{"compound": "zinc telluride", "system": "(110) surface plane, film 19.3 angstroms in thickness", "method": "HSE06@PBE", "ionization potential (IP) [eV]": 5.60, "observed": "ionisation energy = 5.76 eV ((110) face)"}
{"compound": "InGaZnO4", "space_group": "R3m", "system": "(11-20) surface, 6.6 Å film", "method": "TPSS", "ionization potential (IP) [eV]": 6.31}
{"compound": "α-GeSe", "space_group": "Pnma", "system": "sheet, 3 layers", "method": "rev-vdW-DF2", "ionization potential (IP) [eV]": 4.72, "observed": "GeSe (orthorhombic (GeS-type, Pnma)): ionisation energy = 5.47 eV (photoemission)"}
{"compound": "CdSe", "system": "(10-10) film, about 8 Å thick", "method": "SCAN", "ionization potential (IP) [eV]": 5.97}